K2MgSnO4 (F-43m); MACE-MPA-0 (machine-learned potential); atomic volume: 22.3 Å3/atom
ZnSe, (001)-plane biaxial strain: -3%; Stillinger-Weber (force field); atomic volume: 22.1 Å3/atom [observed: unstrained ZnSe (F-43m): volume = 22.76 Å³/atom (diffraction)]
huanzalaite (MgWO4), (100)-plane biaxial strain: +1.6%; AM05; atomic volume: 11.3 Å3/atom [observed: unstrained MgWO4 (P2/c): volume = 10.98 Å³/atom (diffraction)]
tetragonal GdCo4B4 (No. 137), under uniaxial strain of -1.2% in the [110] direction; PBE; atomic volume: 9.7 Å3/atom
tetragonal CsTlFBr (No. 99); PBE; atomic volume: 37.9 Å3/atom
trigonal Ga5AlAs3Sb3 (No. 156); MACE-MPA-0 (machine-learned potential); atomic volume: 26.6 Å3/atom
TaWO4 (Cmmm); LDA; atomic volume: 11.1 Å3/atom
rhombohedral SnGe3Se4 (No. 160); PBEsol; atomic volume: 23.3 Å3/atom
BaSrZrSnO6 (F-43m), +3% uniaxial strain along [001]; PET-OMat-S (machine-learned potential); atomic volume: 14.8 Å3/atom
tetragonal Nb2O5 (No. 139); CHGNet 0.3.0 (machine-learned potential); atomic volume: 19.6 Å3/atom [observed: Nb2O5 (C2/c): volume = 11.91 Å³/atom (diffraction)]
CaSrTi2O6 (P4/mmm); SevenNet-l3i5 (machine-learned potential); atomic volume: 12.0 Å3/atom
orthorhombic Pb3F5Br (No. 36), under an applied pressure of 4.5 GPa; r2SCAN; atomic volume: 17.7 Å3/atom
orthorhombic GaAl2P3 (No. 44); PET-OMAD-S (machine-learned potential); atomic volume: 20.4 Å3/atom
rhombohedral BiGaO3 (No. 161); PBE; atomic volume: 12.7 Å3/atom
tetragonal Hg2STe (No. 115), (001)-plane biaxial strain: +0.5%; PBE; atomic volume: 31.9 Å3/atom
tetragonal Sn2FeNbO6 (No. 123); MACE-MPA-0 (machine-learned potential); atomic volume: 13.2 Å3/atom